At the PBE level, MgF2 in Imma (started as C2/m) shows a heat of formation of -3.45 eV/atom. In the lab, MgF2 (P42/mnm) shows a formation enthalpy of -1124 kJ/mol, or -3.883 eV/atom (quoted CODATA key value).